First-principles data

Compound; Space group; System; Theory; Remark; ΔEf [eV atom⁻¹]; expt.
ordered Ge0.2Si0.8C; P3m1; -; optB88-vdW; doubtful: it includes the strain energy of another functional's geometry; -0.12; -
CaAg4PSb; R3m; -; PET-MAD-S 1.6 (machine-learned potential); -; -0.30; -
ordered AlP0.5Sb0.5; P4/mmm; -; GGA-PBEsol; -; -0.02; -
SrMgH4; P4/mmm; -; AM05; -; -0.29; -
GeZr3O8; Pmm2; -; DFT-LDA; -; -3.32; -
Na2BiNbO6; R3; -; SevenNet-l3i5+D3(BJ) (machine-learned potential); -; -1.81; -
Cs2SnGeI6; P4/mmm; -; GGA-PBEsol; -; -1.05; -
ordered Na1.5Li1.5Bi; P3m1; -; PET-MAD-S 1.6 (machine-learned potential); -; -0.53; -
NbWMo2Se8; Pmm2; -; r²SCAN; doubtful: it includes the strain energy of another functional's geometry; -0.73; -
ordered SnSe1.5S0.5; R-3m; -; LAK; doubtful: it includes the strain energy of another functional's geometry; -0.37; -
PbRuO3; Pm-3m; -; GGA-PBE; -; -0.93; -
AuCu; P-6m2; -; PET-OMAD-S (machine-learned potential); -; 0.02; AuCu (P4/mmm): formation enthalpy = -17.99 kJ/mol (320 K, liquid tin solution calorimetry)
YAlO3; R32; -; DFT-LDA; doubtful: it includes the strain energy of another functional's geometry; -3.45; YAlO3 (perovskite, Pnma): formation enthalpy = -1813.4 kJ/mol (298 K)
BaSb2; Cmmm; -; SCAN; doubtful: it includes the strain energy of another functional's geometry; -0.75; -
PbHg2STe2; P3m1; -; WC; doubtful: it includes the strain energy of another functional's geometry; -0.08; -
Sn4Pb9Si3; P3m1; -; PET-MAD-S 1.6 (machine-learned potential); -; 0.26; -
PbCd2Te3; Imm2; -; GGA-PBE; -; -0.32; -
8H-silicon carbide; -; initial symmetry P63mc, configuration 1; r2SCAN+D3(BJ); doubtful: it includes the strain energy of another functional's geometry; -0.38; SiC (phase not stated): formation enthalpy = -66.2 kJ/mol, or -0.343 eV/atom (298 K)
Ge7Si5; R3; -; PET-OMat-S (machine-learned potential); -; 0.02; -
LaAuSb2; P4/nmm; -; GGA-PBEsol; -; -0.81; -
cadmium zirconate (CdZrO3); R3c; -; SevenNet-0+D3(BJ) (machine-learned potential); -; -2.47; -
ZnMnSeTe; R-3m; spins ferromagnetic; r²SCAN; doubtful: it includes the strain energy of another functional's geometry; -0.38; -
HfTiV2Se8; Cmm2; -; AM05; -; -0.82; -
VNb2WC4; Pmm2; -; MACE-MPA-0 (machine-learned potential); -; -0.17; -